DFT results

We ran r2SCAN-L on Ag3CuC4N4S4 (No. 1) and found that its calculated electronic band gap is 2.4 eV.

We ran r²SCAN on HgCu5 (No. 65) and found that its calculated electronic band gap is 0.0 eV.

We ran HISS on Ag2AuSb4 (C2/m) (+0.5% biaxial strain in the (001) plane) and found that its calculated electronic band gap is 0.0 eV.

We ran HISS on Mg2Sn5S5Se2 (R3m) (-2.4% biaxial strain in the (10-10) plane) and found that its calculated electronic band gap is 0.0 eV.

We ran HSE06+D3 on Pt2Hf2S3Se5 (No. 156) and found that its calculated electronic band gap is 0.8 eV.

When Zr6Ag7F31 (No. 148) (under uniaxial strain of +0.5% in the [11-20] direction) is calculated with DD-r2SCANH, the calculated electronic band gap is 6.8 eV.

When V2WTaSe8 (No. 44) (spin-unpolarized) is calculated with HLE17, the calculated electronic band gap is 0.0 eV.

We ran HSE06+D3 on P (phosphorus) (No. 166) (under uniaxial strain of +2.4% in the [0001] direction) and found that its calculated electronic band gap is 3.8 eV. When unstrained P (black phosphorus (orthorhombic, layered), Cmce) is measured, the band gap is 0.26 eV (77 K, scanning tunnelling spectroscopy).